- NaBa₃Nd₃Si₆O₂₀ [Ama2]: r2SCAN meta-GGA (remark: 4f levels left out) calculated band gap E_g 5.24 eV
- V₄SiC₃ [P6₃/mmc]: r2SCAN meta-GGA calculated band gap E_g 0.00 eV
- MgZn₂As₂ [P3̄m1]: r2SCAN meta-GGA calculated band gap E_g 0.47 eV
- SrCN2 [Pnnm]: r2SCAN meta-GGA calculated band gap E_g 3.82 eV
- Ag₃TaSe₂S₂ [Pmn2₁]: HSE06 hybrid DFT calculated band gap E_g 2.14 eV
- N₂S₄O₂ [P1̄]: HSE06 hybrid DFT calculated band gap E_g 2.87 eV
- In₂Se₃ [P6₃mc]: TASK calculated band gap E_g 1.11 eV; vs lab value: In2Se3 (alpha (3R), rhombohedral layered, R3m): band gap = 1.25 eV (300 K, scanning tunnelling spectroscopy)
- MnPo [F-43m]: r²SCAN+rVV10 calculated band gap E_g 1.89 eV
- SO₂ [Imm2]: HSE06+D3 calculated band gap E_g 4.41 eV
- Hf₃TeSe₅ [P31m]: HSE06 hybrid DFT calculated band gap E_g 0.98 eV
- Na₂AgAl₄Si₂ [P4/nmm]: r2SCAN meta-GGA calculated band gap E_g 0.00 eV
- Al₂H₃F₃ [P1]: DD-r²SCANH calculated band gap E_g 8.39 eV
- LiFePtO₄ [Imma]: r2SCAN meta-GGA calculated band gap E_g 0.83 eV
- TmOsH₅ [Cmcm]: GW (G0W0 from r²SCAN) (remark: 4f levels left out) calculated band gap E_g 2.49 eV
- γ-BiB₃O₆: an optimally tuned hybrid with spin-orbit coupling calculated band gap E_g 5.39 eV; vs lab value: BiB3O6 (C2): band gap = 4.55 eV (single crystal)
- CuAl2Si2As5 [C2]: r2SCAN meta-GGA calculated band gap E_g 0.58 eV
- AlTaN2 [P63/mmc]: HSE06 hybrid DFT calculated band gap E_g 1.63 eV
- KZnH₂F [Pnma]: HSE06 hybrid DFT calculated band gap E_g 4.56 eV
- In₃AsTe₃ [Pmm2]: HSE06 hybrid DFT calculated band gap E_g 0.45 eV
- Sc₄SnSb₃ [Pm3̄m]: r²SCAN+rVV10 calculated band gap E_g 0.00 eV
- SnTe [Pnma]: r²SCAN+rVV10 calculated band gap E_g 0.28 eV; vs lab value: SnTe (phase not stated): band gap = 0.3 eV (4.2 K, direct, band order inverted at L)
- Ag₇HgZrNb₇O₂₄ [R3]: r²SCANh calculated band gap E_g 3.09 eV
- Li₅Al₁₀Nb₃V₂N₂₀ [P2₁]: r2SCAN meta-GGA calculated band gap E_g 2.14 eV
- ZrNbO₃N [P1̄]: DD-RSH-CAM with spin-orbit coupling calculated band gap E_g 3.56 eV